Simulation summary

| crystal | space group | theory | remark | top zone-centre optical mode [cm^-1] | experiment |
|---|---|---|---|---|---|
| CS2 | R-3c | HSE06+D3(BJ) | without LO-TO splitting | 1595 | CS2 (Cmce): highest zone-centre phonon = 1530 cm⁻¹ (ATR infrared) |